Simulation summary

In6Se7 (P21/m) (+0.8% biaxial strain in the (001) plane) was studied in DFT (PBEsol) (remark: doubtful: the gap is so narrow that the bands may be crossed or inverted), where its calculated minimum direct band gap equals 0.124 eV. In the lab, unstrained In6Se7 (P21/m) shows a smallest direct gap of 0.81 eV (20 K, microthermoreflectance). Within HSE06@PBE, SiGe2N4 (P21/m) (biaxially strained by +1.5% in the (001) plane) is found to have a calculated minimum direct band gap of 4.350 eV. CaMgF4 (Cmmm) was studied in TPSS, where its calculated minimum direct band gap equals 7.217 eV. CsTlPb2F6 (R3) (+1% equibiaxial strain in (0001), other strain components zero) was studied in PBE0@PBE, where its calculated minimum direct band gap equals 5.892 eV.